Simulation summary

WCo2Ni [I-4m2] by DFT-LDA => DOS within ~0.2 eV of EF 1.247 states/eV per atom, average electron speed at the Fermi level 1.707 10⁵ m/s, spin polarization P close to the Fermi level -35.92 %, highest spin moment of any atom 0.469 μB
ordered Hf0.5Zr0.5O2 [Pm] by r2SCAN meta-GGA => theoretical min. direct gap 4.441 eV
cadmium metagermanate (CdGeO3) [R-3c] by HSE06 hybrid DFT => theoretical min. direct gap 2.872 eV
ordered CoGe0.4Si0.6 [P2/m] by MACE-MPA-0 (machine-learned potential) => bulk modulus B 202 GPa
FeAl5 [P-62m], (10-11)-layered antiferromagnetic order by DFT-LDA => magnetic moment 0.00 μB per atom
monoclinic zirconium dioxide, +3% shear, axes [010] and [100] by HSE06 hybrid DFT => theoretical min. direct gap 5.343 eV, strain energy 4.338 meV atom⁻¹, shearing stress (τ) 3.939 GPa [lab value: unstrained ZrO2 (monoclinic, P21/c): smallest direct gap = 5.3 eV (electron energy loss spectroscopy)]
ε-indium monoselenide by evGW0@r²SCAN => theoretical min. direct gap 1.383 eV [lab value: band gap = 1.31 eV (4 K, near-band-edge photoluminescence peak)]
Cs2CuAuI6 [I4/mmm] by PET-OMAD-S (machine-learned potential) => enthalpy of formation -0.84 eV atom⁻¹
Ti4ZnRh [P4/nmm], +1.5% [110] uniaxial strain, lateral dimensions fixed by DFT (PBEsol) => DOS within ~0.4 eV of EF 0.752 states/eV per atom, strain energy 1.936 meV atom⁻¹, axial stress under uniaxial loading (tensile positive) 3.395 GPa
CdSbO2F [P2_1/m], -2% [010] uniaxial strain by rev-vdW-DF2 => electron effective mass 0.91 m0
Nb3C2N [Immm] by DFT (PBEsol) => DOS within ~0.2 eV of EF 0.379 states/eV per atom
IrCo2AgAl4 [C2/m], R-3m order by HSE06 hybrid DFT => DOS within ~0.4 eV of EF 0.412 states/eV per atom
FeCuS3 [R-3] by r2SCAN meta-GGA => DOS within ~0.2 eV of EF 0.558 states/eV per atom, highest spin moment of any atom 1.736 μB
ScCuAl4Ge2 [R-3m] by HISS => cell volume per atom 17.7 Å3/atom
CaLaBiZrO6 [R3], lattice fixed to that of SrLaBiZrO6 by HSE06 hybrid DFT => average distance from each atom to its closest neighbor 2.170 Å, mean distance d_avg of the 6 nearest atoms from the Ca site 2.403 Å
Sc4H11F [Cm] by AM05 => theoretical band-gap energy 0.00 eV
Hf5In2N3 [R-3m] by vdW-DF2 => enthalpy of formation -1.02 eV atom⁻¹
GeSb2SeTe3 [Pm], -1% biaxial strain in the (001) plane by rev-vdW-DF2 => cell length a 7.212 Å, lattice constant b 4.177 Å, lattice parameter c 14.01 Å, crystal density 6.220 g cm⁻³, average distance from each atom to its closest neighbor 2.917 Å, shortest Sb–neighbor distance in the first coordination shell 2.973 Å
ε-Ag3Sn [Pmmn], +2% biaxial strain in the (100) plane, other dimensions held by vdW-DF-C09 => theoretical band-gap energy 0.00 eV [lab value: unstrained Ag3Sn (Pmmn): band gap = 0 eV (a metal, no gap)]
C10H10O2S2 [C2/c], -1.5% (010) biaxial strain by r²SCAN+D3(BJ) => strain energy 0.529 meV atom⁻¹, ⟨σ∥⟩ (tension positive) -0.577 GPa
PdNiSn [P-62m] by r2SCAN meta-GGA => cell length a 7.094 Å, lattice parameter c 3.216 Å, crystal density 10.09 g cm⁻³, average distance from each atom to its closest neighbor 2.596 Å
Cs2Rh2NiS4 [Cmme], -2.4% (001) biaxial strain by DFT (PBEsol) => theoretical band-gap energy 0.24 eV
Ba3As2P [P-62m] by DFT (PBEsol) => enthalpy of formation -1.07 eV atom⁻¹
C10H6S2 [P-1] by DSH => theoretical band-gap energy 4.52 eV
Y6Cu2ZnAg3 [I4mm] by DFT (PBEsol) => cell length a 4.968 Å, lattice parameter c 21.23 Å, crystal density 6.652 g cm⁻³, average distance from each atom to its closest neighbor 3.022 Å
PdCo3Ni4Ge4 [P3m1] by MACE-MPA-0 (machine-learned potential) => cell volume per atom 12.5 Å3/atom
SrRhAg2F8 [I-4m2], under 4 GPa by DFT (PBEsol) => cell volume per atom 12.9 Å3/atom
Li2AgIn [F-43m] by r2SCAN meta-GGA => DOS within ~0.2 eV of EF 0.309 states/eV per atom, average electron speed at the Fermi level 10.83 10⁵ m/s
InTe2 [P-3m1], (10-10) in-plane biaxial strain of +1%, no out-of-plane cell relaxation by HSEsol => DOS within ~0.2 eV of EF 0.519 states/eV per atom, average electron speed at the Fermi level 8.012 10⁵ m/s
BaFe4InO7 [F-43m] by r2SCAN meta-GGA (remark: not the ground state) => cell length a 8.850 Å, crystal density 5.631 g cm⁻³, average distance from each atom to its closest neighbor 2.042 Å
YNaGe2S4 [P2/m] by LAK => harmonic mean of the directional hole effective masses 0.545 m0
Pt2Sn3 [P21/m], +3% biaxial strain in the (010) plane by HSE06 hybrid DFT => theoretical band-gap energy 0.00 eV